Q: What does LDA give for LaCo2B2 [I4/mmm] (+1.6% biaxial strain in the (001) plane, other dimensions held)?
A: The theoretical band gap is 0.00 eV.
As measured, unstrained LaCo2B2 (I4/mmm) has a band gap of 0 eV (metallic, no gap).

Q: What does SCAN give for SnSi6C7 [R3m]?
A: The theoretical band gap is 0.98 eV.

Task: estimate the PBEsol result for Ni3Co3Sn2 [Pmm2].
Answer: theoretical band gap 0.00 eV

Q: What does HSE06+D3(BJ) give for Ge4SnSiN8 [R3m] ((0001)-plane biaxial strain: +0.5%)?
A: The theoretical band gap is 2.78 eV.

Q: What does PBE+D3(BJ) give for NbW3S8 [Cmcm]?
A: The theoretical band gap is 0.00 eV.

Task: estimate the PBEsol result for LaAlO3 (lanthanum aluminium oxide) [P3m1] (at the lattice parameters of GdAlO3).
Answer: theoretical band gap 2.65 eV
In experiments on unstrained LaAlO3 (amorphous), the band gap is 5.6 eV.

Task: estimate the PBE result for InGa3Al2As6 [C2] (under +3.6% shear between [001] and [010]).
Answer: theoretical band gap 0.41 eV

Q: What does HSE06@PBE give for GaN (gallium mononitride) [P63/mmc]?
A: The theoretical band gap is 2.20 eV.
Experimentally, GaN (wurtzite, P63mc) has a band gap of 3.4 eV (at Γ).